DFT results

CsGaSe2 [C2/c] by SOGGA → mean atomic volume 32.7 A^3/atom
Mn4N [Pm-3m], -0.8% uniaxial deformation along [111] by DFT-PBEsol (remark: doubtful) → mean atomic volume 10.0 A^3/atom; vs experiment: unstrained Mn4N (Pm-3m): volume = 11.57 Å³/atom (diffraction)